{"formula": "W2Co", "sg": "Fmmm", "case": "on the lattice of Fe2Co", "xc": "r2SCAN meta-GGA", "density of states within about 0.2 eV of the Fermi level [states/eV per atom]": 0.648, "mean Fermi velocity [10⁵ m/s]": 5.225}
{"formula": "titanium nickel arsenide TiNi4As2", "sg": "P4_2/mnm", "xc": "DFT (PBEsol)", "density of states within about 0.4 eV of the Fermi level [states/eV per atom]": 0.802}
{"formula": "MnS", "sg": "Fm-3m", "xc": "DFT-LDA", "volume [Å³ per atom]": 13.8, "expt.": "MnS (F-43m): volume = 21.95 Å³/atom (diffraction)"}
{"formula": "manganese cobalt silver oxide Mn3Co4AgO12", "sg": "Im-3", "xc": "PBE+U", "lattice constant a [Å]": 7.340}
{"formula": "tetragonal PbTiO3", "sg": "P4mm", "case": "+1.6% strain along the [110] axis, no transverse cell relaxation", "xc": "DFT (PBE)", "theoretical band gap [eV]": 1.74}
{"formula": "N2 O1 Ti2", "sg": "Cmc2_1", "xc": "DFT (PBEsol)", "mean electron effective mass [electron masses]": 0.91}
{"formula": "NbFe6Pb6 intermetallic", "sg": "P6/mmm", "xc": "LDA (VWN)", "theoretical band gap [eV]": 0.00}
{"formula": "titanium niobium selenide TiNbSe4", "sg": "Cmmm", "xc": "DFT (PBE)", "volume [Å³ per atom]": 23.6}
{"formula": "Al1 As2 Ga2 Sb1", "sg": "Cm", "xc": "r2SCAN+rVV10", "remark": "doubtful: it includes the strain energy of another functional's geometry", "formation energy [eV per atom]": -0.35}
{"formula": "Ti3Ta2Al11 intermetallic", "sg": "P4mm", "case": "+1.2% uniaxial deformation along [100]", "xc": "PET-OMAD-S (machine-learned potential)", "volume [Å³ per atom]": 15.7}
{"formula": "lead tin titanium oxide Pb2SnTiO6", "sg": "P4mm", "case": "relaxed from the Cm phase", "xc": "GW (G₀W₀@PBE)", "theoretical band gap [eV]": 3.68}
{"formula": "Au1 Ni2 O4 Sb1", "sg": "P2/m", "xc": "DFT (PBEsol)", "mean distance from the Ni site to its 4 nearest neighbours [Å]": 1.892}